Calculated properties

evGW0 from r2SCAN run on anatase-type ZrO2 (space group I4_1/amd) finished: minimum direct band gap (evGW0) = 6.67 eV [experiment: ZrO2 (monoclinic, P21/c): smallest direct gap 5.3 eV (electron energy loss spectroscopy)]
evGW0 from r2SCAN run on Na3Ca3AlP4 (space group P6_3mc) finished: minimum direct band gap (evGW0) = 2.44 eV
evGW0 from r2SCAN run on N2S4O2 (space group P-1) finished: minimum direct band gap (evGW0) = 4.83 eV
evGW0 from r2SCAN run on Bi2GeTe4 (space group R3m) finished: minimum direct band gap (evGW0) = 0.60 eV [experiment: Bi2GeTe4 (R-3m): band gap 0.18 eV]
evGW0 from r2SCAN run on half-Heusler LiMgBi (space group F-43m) finished: minimum direct band gap (evGW0) = 1.53 eV [experiment: band gap 0.4 eV (antifluorite type)]
evGW0 from r2SCAN run on beta-AgVO3 (space group Cm) finished: minimum direct band gap (evGW0) = 3.22 eV
evGW0 from r2SCAN run on BiScO4 (space group P2/c) finished: minimum direct band gap (evGW0) = 3.22 eV
evGW0 from r2SCAN run on cubic GaAs finished: minimum direct band gap (evGW0) = 1.56 eV [experiment: band gap 1.35 eV (cubic)]
evGW0 from r2SCAN run on SrLaAgS3 (space group Pnma) finished: minimum direct band gap (evGW0) = 3.67 eV
evGW0 from r2SCAN run on Ag2MgSiS4 (space group I-42m) finished: minimum direct band gap (evGW0) = 3.23 eV
evGW0 from r2SCAN run on Li2CaSiO4 (space group I-42m) finished: minimum direct band gap (evGW0) = 9.46 eV
evGW0 from r2SCAN run on SrTiN2 (space group P4/nmm) finished: minimum direct band gap (evGW0) = 2.34 eV [experiment: band gap 1.63 eV (polycrystal, optical absorption edge)]